First-principles data

According to MS1, KScS2 in R-3m has a cell volume per atom of 23.5 A^3/atom. In experiments on it, the volume is 22.76 Å³/atom (292 K, diffraction). At the PET-OMat-S+D3(BJ) (machine-learned potential) level, Ca3SSe2 in P-3m1 (at a pressure of 0.5 GPa) shows a cell volume per atom of 24.1 A^3/atom. According to BEEF-vdW, RuW3CN3 in P-6m2 has a cell volume per atom of 10.4 A^3/atom. According to DFT (PBEsol), Cs2CoS2F in P-3m1 (uniaxial strain ∥ [0001]: +1.5%) has a cell volume per atom of 21.3 A^3/atom. At the WC level, Sc2CuSi2 in P4/mbm shows a cell volume per atom of 16.2 A^3/atom. At the N12 level, Cu4SnPbTe6 in Cm shows a cell volume per atom of 28.9 A^3/atom. At the vdW-DF-C09 level, Cd3ZnTe4 in Amm2 (uniaxial strain ∥ [100]: +3%) shows a cell volume per atom of 32.6 A^3/atom. According to MACE-MPA-0 (machine-learned potential), P2O2S in P-3m1 (remark: doubtful: it relaxed to a cell whose proportions differ from the given one's by over 8%) has a cell volume per atom of 14.1 A^3/atom. According to r2SCAN+rVV10, KInO2 in Pna2_1 has a cell volume per atom of 17.0 A^3/atom. According to PET-MAD-S 1.6+D3(BJ) (machine-learned potential), SrIn2O4 in Pnma has a cell volume per atom of 13.1 A^3/atom. In experiments on it, the volume is 13.10 Å³/atom (diffraction). According to HISS, MoAs2 in C2/m (+1.6% (001) biaxial strain) has a cell volume per atom of 16.7 A^3/atom. As measured, unstrained MoAs2 (C2) has a volume of 16.77 Å³/atom (diffraction). According to WC, CsK2Cu3As2 in R-3m (at a pressure of 8 GPa) has a cell volume per atom of 20.9 A^3/atom. At the DFT (PBEsol) level, Li2InGaSe4 in I-4 (+1% uniaxial strain along [001]) shows a cell volume per atom of 24.4 A^3/atom. According to PET-OMat-S (machine-learned potential), NbPtSi2 in P4/nmm has a cell volume per atom of 15.6 A^3/atom. At the r2SCAN+rVV10+SOC level, TiTaN in P4/nmm shows a cell volume per atom of 12.6 A^3/atom. According to HSE06 hybrid DFT, BaHfSb2 in R-3m has a cell volume per atom of 32.1 A^3/atom. At the HSE06 hybrid DFT level, MgNb2O6 in C2/m (remark: doubtful: the cells may differ in a second way, such as a distortion that only some of them made, so their differences needn't come from the stated change) shows a cell volume per atom of 12.4 A^3/atom. Measurements on MgNb2O6 (Pbcn) find a volume of 11.31 Å³/atom (diffraction). According to r2SCAN+D3(BJ), MgAt2 in P4_2/nmc has a cell volume per atom of 43.4 A^3/atom. According to DFT (PBEsol), BeAg2GeTe3Se in P1 (+1.5% (001) biaxial strain) has a cell volume per atom of 26.6 A^3/atom. At the rVV10 level, 1T-GeI2 (-0.75% (0001) biaxial strain) shows a cell volume per atom of 36.1 A^3/atom. Experimentally, unstrained GeI2 (P-6m2) has a volume of 32.94 Å³/atom (diffraction). At the LDA+U level, Mg4ZnS3Se2 in R3m (+0.5% (0001) biaxial strain) shows a cell volume per atom of 22.5 A^3/atom. According to r2SCAN meta-GGA, TaNbIr4Al6 in I4/mmm has a cell volume per atom of 14.5 A^3/atom. At the r2SCAN meta-GGA level, zinc-blende MgTe shows a cell volume per atom of 33.7 A^3/atom. Experiment gives MgTe (P63mc) a volume of 33.00 Å³/atom (diffraction). At the LAK level, CuAlSnSe4 in I-4 (+2% (001) biaxial strain) shows a cell volume per atom of 26.9 A^3/atom. According to HISS, Sr2SnS4 in Ama2 has a cell volume per atom of 27.1 A^3/atom. As measured, Sr2SnS4 (Ama2) has a volume of 26.61 Å³/atom (diffraction). According to DFT-LDA, TiMn2Ga in Fm-3m (+2.4% (001) biaxial strain) has a cell volume per atom of 12.5 A^3/atom. According to HSE12s+SOC, ZrV2C in P6_3/mmc has a cell volume per atom of 13.4 A^3/atom. At the HSE06 hybrid DFT level, LaLuV2O8 in I-4m2 (+1% biaxial strain in the (001) plane) shows a cell volume per atom of 14.2 A^3/atom. According to PET-OMat-S (machine-learned potential), V3Mo5 in Im-3m has a cell volume per atom of 14.8 A^3/atom. At the DFT (PBEsol) level, Y2ScInN4 in Pmmm (at a pressure of 5 GPa) shows a cell volume per atom of 12.8 A^3/atom. According to PET-OMat-S (machine-learned potential), Y2AsN in P4/mmm has a cell volume per atom of 20.1 A^3/atom. According to AM05, BaCu2HfS4 in I222 (-1.2% uniaxial strain along [100]) has a cell volume per atom of 23.0 A^3/atom.